{"compound": "ZrNbGe (1 0 3)", "space_group": "Pnma", "method": "r²SCAN", "electron work function [eV]": 4.0}
{"compound": "zinc-blende germanium carbide", "method": "r²SCAN", "density ρ [g/cc]": 5.88, "crystal binding energy relative to isolated atoms [eV/atom]": 5.36}
{"compound": "LaScAu (1 1 1)", "space_group": "P4/nmm", "method": "r2SCAN+rVV10", "electron work function [eV]": 3.5}
{"compound": "V2Pd3 (0 0 1)", "space_group": "I4/mmm", "method": "r²SCAN", "electron work function [eV]": 4.3}
{"compound": "Mn2RuGe5", "space_group": "P-4n2", "method": "r²SCAN", "density ρ [g/cc]": 7.93, "E_compound − E_competing phases [meV per atom]": 128, "crystal binding energy relative to isolated atoms [eV/atom]": 4.07, "total DOS at the Fermi energy [per eV per atom]": 0.17}
{"compound": "UC5O6N2H2", "space_group": "C2/c", "method": "r2SCAN+rVV10", "volume per atom [A^3/atom]": 12, "experiment": "volume = 12.28 Å³/atom (298 K, diffraction)"}
{"compound": "Y3Ga5O12 (yttrium gallium garnet)", "space_group": "Ia-3d", "method": "GGA-PBEsol", "density ρ [g/cc]": 5.82, "E_compound − E_competing phases [meV per atom]": -42, "experiment": "density = 5.794 g/cm³ (cubic)"}
{"compound": "YHf3 (2 2 1)", "space_group": "Pm-3m", "method": "r²SCAN", "E_surf [J/m²]": 1.4}
{"compound": "ZnTe (zinc telluride)", "space_group": "F-43m", "method": "an optimally tuned hybrid (PBE-based, with a spin-orbit correction)", "calculated E_g^dir − E_g (optimally tuned hybrid) [eV]": 0.00}
{"compound": "gray arsenic", "space_group": "R-3m", "method": "optB86b-vdW", "exfoliation energy per unit area [meV Å⁻²]": 22.7}
{"compound": "RaTi2O5", "space_group": "Pnma", "method": "the study of doping limits (r2SCAN, against HSE06's band edges)", "n-type doping limit below the conduction band minimum [eV]": -0.48, "VBM-referenced Fermi energy at the hole-doping limit [eV]": 1.58}
{"compound": "Mn2CrSbO6", "space_group": "R3", "method": "r2SCAN+U", "calculated direct band gap [eV]": 2.44}
{"compound": "kesterite copper magnesium tin selenide", "method": "HSE", "calculated direct band gap [eV]": 1.10, "calculated band gap including spin-orbit coupling [eV]": 1.03, "density ρ [g/cc]": 5.01, "E_compound − E_competing phases [meV per atom]": -2, "experiment": "Cu2MgSnSe4 (tetragonal, I-42m): density = 5.188 g/cm³ (polycrystal, directly measured)"}
{"compound": "Ca2Ir3O8", "space_group": "C2/m", "method": "r²SCAN", "bulk elastic modulus [GPa]": 137}
{"compound": "Ti3Ta2C4", "space_group": "C2/m", "system": "(31-2) surface", "method": "r²SCAN", "remark": "on (31−2), O next to Ta, H to C and Ta", "activation barrier E_a for H2O(ads) dissociation calculated with the r2SCAN functional [eV]": 0.37, "energy of the H2O dissociation transition state with the r2SCAN functional [eV]": -0.406}
{"compound": "SrRh3Zn2 (30-31)", "space_group": "P6/mmm", "method": "r2SCAN+rVV10", "electron work function [eV]": 3.9}